Comparing methods with experiment: bulk modulus

KFe2As2 (I4/mmm). In the lab it is 40 GPa (tetragonal ThCr2Si2-type, powder, 300 K, high-pressure synchrotron XRD). Calculations give 36.1 GPa with r2SCAN.

VO2(M1). Experiment gives 194 GPa (monoclinic M1, single crystal, 300 K, single-crystal XRD equation of state) and 213 GPa (monoclinic M1, 300 K, high-pressure powder XRD). Calculations give 224 GPa with r2SCAN+U+rVV10 and 197 GPa with r2SCAN+U.

Bi2TeI (R-3m). In the lab it is 37 GPa (powder, synchrotron XRD in a diamond anvil cell). Calculations give 22.2 GPa with r2SCAN+rVV10.

IrN2 (P21/c). Experiment gives 428 GPa. Calculations give 367 GPa with r2SCAN.